crystal  space group  system  functional  remark  result  experiment
CsAu (cesium auride)  Pm-3m  (110) in-plane biaxial strain of +2.4%, no out-of-plane cell relaxation  SevenNet-0 (machine-learned potential)  -  E<sub>strain</sub> 3.541 meV atom⁻¹; average of the two in-plane principal stresses (tension taken as positive) 0.526 GPa  -
NbMo<sub>2</sub>  I4/mmm  -  r2SCAN meta-GGA  -  electronic density of states near the Fermi level (within about 0.2 eV) 0.457 states/eV per atom; mean Fermi speed 7.811 10⁵ m/s; polycrystalline shear modulus in the Voigt-Reuss-Hill approximation 102.2 GPa; E<sub>Hill</sub> 268.4 GPa; stiffness matrix element C11 434.7 GPa; stiffness matrix element C12 144.4 GPa  -
In<sub>2</sub>ScN<sub>3</sub>  P-3m1  -  PET-OMat-S (machine-learned potential)  doubtful  Tr(κ<sub>L</sub>)/3 at 300 K 7.128 W m⁻¹ K⁻¹; lattice contribution to the thermal conductivity normal to the c axis at 300 K 7.338 W m⁻¹ K⁻¹; lattice thermal conductivity κ<sub>L</sub> along c at 300 K 6.709 W m⁻¹ K⁻¹; Tr(κ<sub>L</sub>)/3 at 300 K with zero isotopic mass variance 7.132 W m⁻¹ K⁻¹  -
zinc-blende ZnO  -  +1% (001) biaxial strain  GGA-PBE  -  directionally averaged hole effective mass (harmonic mean) 0.367 m_e  unstrained ZnO (wurtzite, P63mc): hole mass 0.6 m_e (298 K)
Al<sub>3</sub>Ag  Pm-3m  -  GGA-PBEsol  -  calculated bandgap energy 0.00 eV  -
Heusler TiCu2In  Fm-3m  -  GGA-PBEsol  -  crystal density 8.211 g/cm^3; avg. NN distance r<sub>NN</sub> 2.670 Å; length of lattice vector a 6.166 Å; ⟨d<sub>NN</sub>⟩ (In site, 8-fold coordination) 2.670 Å  a = 6.222 Å (diffraction)
L12 YIn<sub>3</sub>  -  external pressure of 4 GPa  GGA-PBE  -  V/N 23.6 Å³ per atom  YIn3 (Pm-3m) at ambient pressure: volume 24.33 Å³/atom (diffraction)
4H-elemental silver  -  P63/mmc starting geometry  GGA-PBEsol  doubtful  mean Fermi speed 13.53 10⁵ m/s; structural energy difference ΔE relative to the fcc phase 0.090 meV atom⁻¹  -
TiNbB  P3m1  -  PET-MAD-S 1.6 (machine-learned potential)  -  frequency of the lowest Γ-point optical mode (negative values denote imaginary frequencies) 227.4 cm-1  -
GaAl<sub>2</sub>PAs<sub>2</sub>  I-4m2  -  GGA-PBEsol  -  stiffness matrix element C13 56.57 GPa; stiffness matrix element C33 113.1 GPa; stiffness matrix element C44 54.88 GPa; ν<sub>VRH</sub> 0.263; Vickers hardness H<sub>V</sub> from an empirical formula 6.454 GPa; polycrystalline P-wave velocity 5.894 km s⁻¹  -
Hf<sub>2</sub>ZrCN<sub>2</sub>  P-3m1  -  r2SCAN meta-GGA  without LO-TO splitting  highest optical phonon frequency at Γ 619 cm-1  -
KSnP  P63mc  -  rev-vdW-DF2  -  stiffness matrix element C13 15.04 GPa; stiffness matrix element C33 42.67 GPa; stiffness matrix element C44 16.94 GPa; ν<sub>VRH</sub> 0.228; polycrystalline P-wave velocity 3.940 km s⁻¹; transverse sound velocity v<sub>t</sub> of the polycrystalline aggregate 2.340 km s⁻¹  -
cubic cadmium(II) fluoride  -  constrained to the HgF<sub>2</sub> lattice  GGA-PBEsol  -  avg. NN distance r<sub>NN</sub> 2.401 Å; ⟨d<sub>NN</sub>⟩ (Cd site, 8-fold coordination) 2.401 Å  -
TaIr2Al  P4/mmm  -  r2SCAN meta-GGA  -  stiffness matrix element C13 186.8 GPa; stiffness matrix element C33 440.9 GPa; stiffness matrix element C44 162.1 GPa; ν<sub>VRH</sub> 0.275; polycrystalline P-wave velocity 5.268 km s⁻¹; transverse sound velocity v<sub>t</sub> of the polycrystalline aggregate 2.933 km s⁻¹  -
3R-LaCuO<sub>2</sub>  -  -  GGA-PBEsol  -  formation energy per atom -2.33 eV per atom  -
TlYS<sub>2</sub>  R-3m  -  PET-OMAD-S (machine-learned potential)  -  bulk modulus 50 GPa  -
B<sub>2</sub>AsSb  R3m  under uniaxial strain of +3% in the [0001] direction, other dimensions fixed  PET-OMat-S+D3(BJ) (machine-learned potential)  -  E<sub>strain</sub> 11.08 meV atom⁻¹; uniaxial stress (tension positive) 7.463 GPa  -
InP<sub>3</sub> (indium triphosphide)  R-3m  -  PBE+rVV10L  -  calculated bandgap energy 0.00 eV  -
Nb3Sb  Pm-3n  at 9 GPa  GGA-PBEsol  doubtful  electronic density of states near the Fermi level (within about 0.2 eV) 0.450 states/eV per atom  -
α-lithium antimonide  -  -  GGA-PBEsol  without LO-TO splitting  highest optical phonon frequency at Γ 424 cm-1  -
Ga<sub>2</sub>AlPAs<sub>2</sub>  I-4m2  -  HSE06@PBE  -  calculated direct gap E<sub>g</sub>,dir 2.137 eV  -
TiBr<sub>2</sub> (titanium dibromide)  Fm-3m  -  GGA-PBE  -  calculated bandgap energy 0.88 eV  -
B1 lanthanum monoselenide  -  -  GGA-PBE  -  stiffness matrix element C44 17.70 GPa; ν<sub>VRH</sub> 0.300; polycrystalline P-wave velocity 4.335 km s⁻¹; transverse sound velocity v<sub>t</sub> of the polycrystalline aggregate 2.318 km s⁻¹; elastic Debye temperature θ<sub>D</sub> 251.4 K  Debye temperature 231 K (calorimetric, low-temperature specific heat)
MoGeSi  P4/nmm  -  GGA-PBEsol  -  V/N 14.1 Å³ per atom  -